First-principles data

EV93 run on PrCoGe3 (space group I4mm, #107) finished: density of states within about 0.2 eV of the Fermi level = 1.147 states/eV per atom, spin polarisation near the Fermi level = 69.12 %, largest spin moment on one atom = 1.964 μB
r2SCAN run on Co2Ag3Cu (space group P3m1, #156) finished: lowest optical phonon at the zone centre (negative if imaginary) = 36.63 cm⁻¹
PBEsol run on SrCuRhSb2 (space group P4/nmm), (100) surface, 4.5 Å film finished: density of states within about 0.2 eV of the Fermi level = 0.469 states/eV per atom
HSE03 run on BaMnFeAs2 (space group I-4m2), (100) surface, 3.9 Å film (remark: doubtful) finished: work function = 4.07 eV
LAK run on Mg2ZrPt3 (space group P4/mmm) finished: density of states within about 0.4 eV of the Fermi level = 0.473 states/eV per atom
r2SCAN+D3(BJ) run on Ti2Cl3I3 (space group Amm2), Pb substituting for Ti, 1 in 8 (remark: doubtful: the cells may differ in a second way, such as a distortion that only some of them made, so their differences needn't come from the stated change) finished: calculated widest gap near the Fermi level = 0.357 eV, calculated gap between filled and empty levels = 0.357 eV
rVV10 run on CdSbO2F (space group P2_1/m, #11), 2D sheet, 1 layer thick finished: electron affinity = 4.01 eV
MACE-MPA-0 (machine-learned potential) run on Mg2SnSiP4 (space group I-4) finished: elastic constant C44 = 38.98 GPa, Poisson's ratio (Hill average) = 0.335, longitudinal speed of sound in a polycrystal = 6.357 km/s, transverse speed of sound in a polycrystal = 3.165 km/s, elastic Debye temperature = 370.9 K
r2SCAN run on Zr6MoWN12 (space group Cm, #8) finished: electron effective mass = 0.95 m_e
PBEsol run on Cu6InO8Cl (space group Fm-3m, #225), neutral In interstitial, 32-atom supercell, referenced to the pure elements finished: formation energy = 0.02 eV
HSE06 run on InAlB2P4 (space group Pmm2, #25), neutral Al on the P site (site 2 of 3), 32-atom supercell, referenced to the pure elements (remark: doubtful: it includes the strain energy of another functional's geometry) finished: formation energy = 1.30 eV
MEAM (force field) run on Co5Pd (space group P4/mmm) finished: lowest optical phonon at the zone centre (negative if imaginary) = 97.37 cm⁻¹
r2SCAN+rVV10 run on cesium manganese tribromide (space group P6_3/mmc, #194), (10-10) surface plane, d_slab = 13.1 Å (remark: not the ground state) finished: magnetic moment = 1.00 μB/atom
r2SCAN+rVV10 run on monoclinic aluminium niobate, Hf at the Al position, with 12.5% hafnium finished: calculated widest gap near the Fermi level = 3.903 eV, calculated gap between filled and empty levels = 0.000 eV
PBEsol run on HfIrRh2 (space group P4/mmm, #123) finished: density of states within about 0.4 eV of the Fermi level = 0.846 states/eV per atom
r2SCAN run on elpasolite Cs2NaBiF6 (space group Fm-3m), neutral Cs vacancy, 30-atom cell finished: net spin moment of the cell = 1.001 μB, largest spin moment on one atom = 0.093 μB
r2SCAN run on RhPdZnGa (space group F-43m, #216), (1 1 0) surface plane, d_slab = 17.0 Å finished: calculated band gap = 0.00 eV
r2SCAN+D3(BJ) run on HfSeTe (space group Cm, #8), Sb at the Te position (site 4 of 5), 1 in every 10 substituted finished: lattice constant a = 33.31 Å, lattice constant b = 3.837 Å, lattice constant c = 6.576 Å, mean distance from the doped site to its 3 nearest neighbours = 2.903 Å, change in volume per atom = -0.944 %
PET-MAD-S 1.6 (machine-learned potential) run on In3GaAsSb3 (space group Cm, #8) finished: volume = 31.8 Å³/atom
MACE-MPA-0 (machine-learned potential) run on Rb2SrZn2SeS3 (space group Cm, #8) finished: shear modulus (Hill average) = 13.47 GPa, Young's modulus (Hill average) = 34.24 GPa, highest zone-centre vibration of the computed cell = 280.3 cm⁻¹, energy of mixing from Rb2SrZn2S4 and Rb2SrZn2Se4 in the C2/m structure = -0.856 meV/atom, Poisson's ratio (Hill average) = 0.271, longitudinal speed of sound in a polycrystal = 3.411 km/s
PBEsol run on ErH3O3 (space group P6_3/m, #176), (0001) surface plane, d_slab = 5.2 Å (remark: not the ground state) finished: distance between the film's outermost nuclei = 4.782 Å, shortest distance between two atoms = 0.973 Å
HSE06 run on Hf2ZrSiC4 (space group P3m1), (11-20) surface, 3.5 Å film finished: ionization potential = 3.94 eV
HSE06 run on SnTe3 (space group P4/mmm, #123), (1 1 0) surface plane, d_slab = 9.4 Å (remark: doubtful: it includes the strain energy of another functional's geometry) finished: surface energy = 0.12 J/m2
PBEsol run on FeRh2S4 (space group I4_1/amd, #141) finished: density of states within about 0.4 eV of the Fermi level = 0.563 states/eV per atom
r2SCAN run on CdZn7S6Te2 (space group P3m1, #156), neutral S vacancy (site 3 of 6), 48-atom supercell, referenced to the pure elements finished: formation energy = 3.90 eV
DD-r2SCANH run on Ag2SnTiS4 (space group Pmn2_1, #31), Li at the Sn position, 1 in every 4 substituted (remark: doubtful) finished: calculated widest gap near the Fermi level = 0.765 eV, net spin moment of the cell = 1 μB
PBEsol run on FePdNi3 (space group P-1, #2), (0 0 1) surface plane, d_slab = 10.7 Å finished: density of states within about 0.2 eV of the Fermi level = 1.116 states/eV per atom, spin polarisation near the Fermi level = -67.85 %, largest spin moment on one atom = 3.141 μB
HSE06 run on Tl4PbTe3 (space group I4/mcm, #140), Sb at the Te position (10-fold site), with 8.33% antimony finished: calculated widest gap near the Fermi level = 0.479 eV, calculated gap between filled and empty levels = 0.000 eV [measured: undoped Tl4PbTe3 (tetragonal, I4/mcm): band gap = 0.19 eV (single crystal, ellipsometry / UV-vis diffuse reflectance)]
HSE06 run on KGaPo2 (space group I4/mcm), (101) surface, 8.2 Å film finished: calculated smallest direct gap = 1.899 eV
r2SCAN run on ZrTi2VN4 (space group R-3m, #166) finished: lattice constant a = 3.035 Å, lattice constant c = 29.75 Å
r2SCAN+SOC run on Sr3LaTaAl3O12 (space group Amm2), Sn substituting for Al (site 2 of 2), 1 in 6 finished: substitution energy = 2.29 eV
PBEsol run on Al4PAs3 (space group I-42m), Sb substituting for P, 1 in 5 finished: substitution energy = 1.14 eV